Within DFT (r2SCAN), the barium ruthenium zinc oxide Ba$_2$RuZnO$_6$ (Fm-3m, no. 225) (uniaxial strain ∥ [111]: -1%) (remark: not the ground state) is found to have a V/N of 13.1 Å³ per atom. Within hybrid DFT (HSE06), intermetallic Au$_3$Ag$_2$ (C2/m, no. 12) (-2.4% equibiaxial strain in (001)) (remark: doubtful) is found to have an E$_{strained}$ − E$_{unstrained}$ of 9.010 meV/atom. the gallium nitride GaN (uniaxial strain ∥ [1-100]: -2.4%) was studied in DFT (r2SCAN), where its V/N equals 11.3 Å³ per atom. When unstrained GaN (P63mc) is measured, the volume is 11.52 Å³/atom (diffraction). intermetallic Hf$_2$Mo$_3$Cr (R-3m, no. 166) was studied in HSEsol+SOC, where its V/N equals 16.6 Å³ per atom. the strontium zinc phosphide SrZn$_2$P$_2$ (P-3m1, no. 164) was studied in DFT (r2SCAN), where its harmonic mean of the directional hole effective masses equals 0.239 m0. Within DFT (r2SCAN), Cs3RbPd2Te4 (C2) (remark: doubtful) is found to have a CBM effective mass of 0.61 m0. Within PET-OMat-S+D3(BJ) (machine-learned potential), Na$_2$LiAg$_2$AuC$_6$ (C2, no. 5) is found to have a transverse acoustic velocity v$_T$ in polycrystalline form of 2.047 km/s and a Debye temperature from elastic constants of 254.4 K. Within hybrid DFT (HSE06), the magnesium mercury zinc sulfide MgHgZn$_2$S$_4$ (R3m, no. 160) (+2.4% equibiaxial strain in (0001)) is found to have a calculated minimum vertical band gap of 1.919 eV, an E$_{strained}$ − E$_{unstrained}$ of 9.156 meV/atom and a mean in-plane normal stress in the tension-positive convention of 2.704 GPa.